First-principles data

At the LDA level, ScAgGa (space group P-6m2) (+0.75% uniaxial strain along [1-100]) shows a V/N of 17 Å³ per atom.
Experiment gives CaCuGe (Pna21) a volume of 19.46 Å³/atom (diffraction). According to mBEEF, CaCuGe (space group No. 187) (remark: doubtful: it relaxed to a cell whose proportions differ from the given one's by over 8%) has a V/N of 21 Å³ per atom.